Simulation summary

formula & symmetry & system & theory & remark & volume [Å³/atom] & experiment \\
\hline
AlB$_4$P$_4$Sb & No. 44 & - & MACE-MPA-0 (machine-learned potential) & - & 14.5 & - \\
TaMoCN & No. 156 & P3m1 order with 12% unlike pairs & PBEsol & - & 10.5 & - \\
V$_4$CrMn & No. 123 & - & PBEsol & - & 12.2 & - \\
CaFeNiSi$_2$ & No. 119 & - & r²SCAN-L & - & 15.0 & - \\
PdAgF$_4$ & No. 12 & - & vdW-DF-C09 & - & 14.4 & - \\
CH$_7$N$_7$O$_4$ & No. 7 & at 2 GPa & PET-OMAD-S+D3(BJ) (machine-learned potential) & - & 8.0 & CH7N7O4 (Pc) at ambient pressure: volume = 9.59 Å³/atom (293 K, diffraction) \\
Cs$_3$SbO$_4$ & No. 44 & - & PBEsol & doubtful: two programs disagree under PBEsol & 25.9 & - \\
CoPt6Al & P4/mmm & - & PET-OMat-S (machine-learned potential) & - & 14.9 & - \\
C4N5Se3 & P-1 & at 4.5 GPa & LDA & - & 11.8 & - \\
CrPt$_4$Zn & No. 123 & - & SOGGA11 & not the ground state & 14.5 & - \\
SrAlBr6 & Fm-3m & - & AM05 & - & 40.5 & - \\
Ca2PtNi3 & R-3m & - & MACE-MPA-0 (machine-learned potential) & - & 16.3 & - \\
iridium monosilicide & No. 14 & +2.4% biaxial strain in the (001) plane & HSE06 & - & 13.9 & unstrained IrSi (Pnma): volume = 13.99 Å³/atom (diffraction) \\
Cu$_2$HgPbS$_2$Te$_2$ & No. 42 & - & SG4 & - & 25.7 & - \\
ordered Hg$_{0.2}$Cd$_{0.8}$S & No. 82 & - & optB88-vdW & - & 25.5 & - \\
PbSnMgTe3 & Imm2 & +1% biaxial strain in the (100) plane & r2SCAN & - & 31.8 & - \\
Nb$_5$Pb & No. 65 & - & r2SCAN & - & 18.9 & - \\
Sr$_2$In$_6$Ga & No. 164 & - & PBEsol & - & 26.5 & - \\
TiMoSe2Te2 & C2/m & - & rev-vdW-DF2 & - & 23.6 & - \\
AuSi$_4$Sb$_2$ & No. 12 & +2% biaxial strain in the (001) plane & r2SCAN & - & 22.4 & - \\
C5H10N10O2 & P-1 & at 0.5 GPa & r²SCAN+D3(BJ)-ATM & - & 9.8 & C5H10N10O2 (P-1) at ambient pressure: volume = 10.41 Å³/atom (100 K, diffraction) \\
Cu2ZnTiS4 & Pmn21 & - & PBEsol & - & 18.4 & - \\
Au$_2$InSb & No. 123 & - & rMS-RPBEl & - & 22.8 & - \\
Tl$_2$ZnF$_4$ & No. 139 & - & PBEsol & - & 16.5 & - \\
MnCo$_2$Sn & No. 225 & +1% biaxial strain in the (111) plane & r2SCAN & - & 13.4 & unstrained MnCo2Sn (Fm-3m): volume = 13.57 Å³/atom (diffraction) \\
HfCl2 & Fmm2 & - & optB88-vdW & - & 21.0 & - \\
Mg$_3$HgZnS$_5$ & No. 160 & - & PBEsol & - & 22.4 & - \\
Sc3Fe2Cu & P4/mmm & - & MACE-MPA-0 (machine-learned potential) & - & 16.1 & - \\
lanthanum ferrite & No. 74 & - & PBEsol & - & 11.8 & LaFeO3 (Pnma): volume = 12.11 Å³/atom (diffraction) \\
Hg2Be3Se3Te2 & Cm & -1% uniaxial strain along [010] & HSE06 & - & 23.4 & - \\
indium monotelluride & No. 225 & +2% uniaxial strain along [110] & LDA & - & 28.3 & unstrained InTe (Fm-3m): volume = 29.22 Å³/atom (diffraction) \\
HfZr2TiTe8 & P2/m & at 2 GPa & rVV10 & - & 28.9 & - \\